cubic Cs2TeBrF6 [Fm-3m, No. 225] by PET-MAD-S 1.6 (machine-learned potential) => average volume per atom 25.0 Å³/atom
ZnPb3O4 [P4mm] by r²SCAN+D3(BJ) => conduction-band effective mass 0.46 mₑ
orthorhombic Fe3C [Pnma, No. 62] by DFT-LDA (remark: doubtful) => unit-cell edge length b 6.574 Å; vs experimental value: a = 5.084, b = 6.748, c = 4.515 Å (200 K, diffraction, on the paper's own axes)
zinc-blende ZnS, under uniaxial strain of -1% in the [111] direction by PET-MAD-S 1.6 (machine-learned potential) => softest optical mode frequency at q = 0 (negative if unstable) 278.0 cm-1